Simulation summary

At the r²SCAN+U+rVV10 level, triclinic Fe<sub>5</sub>Na<sub>4</sub>O<sub>10</sub>(1-20) (space group P-1, No. 2) shows an IP of 4.75 eV.
According to r2SCAN meta-GGA, tetragonal InPt<sub>2</sub>Zr<sub>2</sub>Sb (space group P-4m2, No. 115) has a magnetic moment per atom of 0.00 μB/atom.
According to r2SCAN meta-GGA, tetragonal Ba<sub>2</sub>Na<sub>2</sub>RbH<sub>4</sub>Br<sub>2</sub>F (space group I4/mmm, No. 139) has a volume of 21.7 Å³/atom.
At the r2SCAN meta-GGA level, rhombohedral NiLa<sub>2</sub>SiO<sub>6</sub> (space group R-3, No. 148) shows a calculated minimum direct band gap of 2.91 eV.
According to r2SCAN meta-GGA, orthorhombic Co<sub>15</sub>Ge<sub>2</sub>Si<sub>3</sub> (space group Immm, No. 71) has a B<sub>0</sub> of 209 GPa.
At the r²SCAN+rVV10 level, 1T-hafnium(IV) selenide (space group P-3m1, No. 164) shows a B<sub>0</sub> of 35 GPa.
According to r2SCAN meta-GGA, monoclinic NbCuO<sub>3</sub> (space group C2/m, No. 12) has a calculated minimum direct band gap of 1.74 eV. Measurements on NbCuO3 (Pc) find a band gap of 1.57 eV (powder, diffuse reflectance).
At the r2SCAN meta-GGA level, W3Ni4Pd4 (space group Immm) shows a magnetic moment per atom of 0.00 μB/atom.
According to r²SCAN+U, monoclinic Mn<sub>11</sub>As<sub>2</sub>O<sub>16</sub> (space group C2/m, No. 12) has a G-modulus of 52 GPa and an E of 139 GPa.
At the r2SCAN meta-GGA level, cubic GaIr<sub>3</sub> (space group Pm-3m, No. 221) shows a calculated band gap of 0.00 eV.
According to HSE06 hybrid DFT, tetragonal MgAc<sub>2</sub>SiN<sub>4</sub> (space group I-4, No. 82) has a calculated band gap of 3.02 eV.
At the r2SCAN meta-GGA level, monoclinic AlY<sub>2</sub>SiO<sub>5</sub>N (space group C2, No. 5) shows a formation enthalpy of -3.22 eV atom⁻¹.
At the r²SCAN+D4 level, monoclinic YbSbSe<sub>3</sub> (space group P2<sub>1</sub>/c, No. 14) shows a volume of 24.5 Å³/atom.
At the DFT (PBEsol) level, triclinic Sc<sub>11</sub>Lu<sub>4</sub>O<sub>21</sub> (space group P-1, No. 2) shows a G-modulus of 99 GPa and an E of 252 GPa.
According to r²SCAN+rVV10, tetragonal La<sub>2</sub>SbTe (space group P4/mmm, No. 123) (face: (0 0 1)) has an area fraction of {001} facets in the Wulff shape of 33 %.
At the HSE06 hybrid DFT level, triclinic MgWO<sub>4</sub>·H<sub>2</sub>O (space group P-1, No. 2) shows a calculated band gap of 6.50 eV.
At the DD-r²SCANH level, cubic magnesium cobalt sulfide (space group Fd-3m, No. 227) shows an E<sub>g</sub>^dir − E<sub>g</sub> (DD-r2SCANH) of 0.45 eV.
According to r2SCAN meta-GGA, tetragonal CoGe<sub>2</sub>Si<sub>2</sub> (space group P4bm, No. 100) has a magnetic moment per atom of 0.00 μB/atom.
According to DFT (PBEsol), an interstitial H atom in cubic Ta<sub>4</sub>C<sub>3</sub>N (space group Pm-3m, No. 221) has a H binding energy (one added atom) of -2.06 eV, a partial atomic volume of a single added H atom of 3.5 Å3 and a difference in total cell magnetic moment (with minus without one interstitial H atom) of 0.00 μB.
At the r²SCAN+rVV10 level, BeAu2O3(OH)F (space group P21/m) shows a B<sub>0</sub> of 89 GPa.
According to r2SCAN meta-GGA, tetragonal GaFe(201) (space group P4/mmm, No. 123) has a work function of 4.27 eV.
At the r2SCAN meta-GGA level, orthorhombic Al<sub>2</sub>CoTi<sub>2</sub>Si (space group Cmcm, No. 63) shows a calculated density of 4.66 g/cm3, an energy relative to the most stable decomposition products of 81 meV per atom, an E<sub>coh</sub> of 4.88 eV atom⁻¹ and a density of states at the Fermi energy of 0.40 per eV per atom.
According to r²SCAN+U, triclinic W<sub>2</sub>V<sub>2</sub>Bi<sub>4</sub>O<sub>17</sub> (space group P1, No. 1) has a volume of 14.2 Å³/atom.
According to HSE06+D3, Sm2Mg2NiCuBi4 (space group R3m) (remark: 4f levels left out) has a calculated band gap of 0.00 eV.
According to r2SCAN meta-GGA, cubic Cu<sub>6</sub>CaO<sub>8</sub> (space group Fm-3m, No. 225) has a B<sub>0</sub> of 141 GPa.
At the r²SCANh level, Cu4Mg8Al3GeSe16 (space group P-42m) shows a calculated fundamental gap including spin–orbit effects of 0.82 eV, a calculated density of 4.01 g/cm3 and an energy relative to the most stable decomposition products of 42 meV per atom.
According to DFT (PBEsol), monoclinic Mn<sub>2</sub>Ce<sub>2</sub>C<sub>3</sub>(001) (space group C2/m, No. 12) (no spin) has a work function of 1.93 eV.
At the r2SCAN meta-GGA level, triclinic Nd<sub>8</sub>BiO<sub>32</sub>As<sub>7</sub> (space group P1, No. 1) shows a calculated density of 6.11 g/cm3 and an energy relative to the most stable decomposition products of 38 meV per atom.
At the r²SCAN+rVV10 level, CsLuTe2 (space group P63/mmc) shows a B<sub>0</sub> of 32 GPa.
At the r²SCAN+rVV10 level, rhombohedral Zr<sub>19</sub>NiBr<sub>19</sub> (space group R-3, No. 148) shows a volume of 24.5 Å³/atom.
At the HSE06 hybrid DFT level, monoclinic TiCu<sub>2</sub>CaO<sub>4</sub> (space group C2/c, No. 15) shows a calculated band gap of 3.10 eV.
At the HSE06 hybrid DFT level, triclinic V<sub>12</sub>O<sub>13</sub> (space group P-1, No. 2) shows a max. atomic moment of 2.16 μB, a net magnetization of 0.00 T and an energy advantage of parallel spin alignment over the best alternative arrangement of -286 meV per magnetic atom.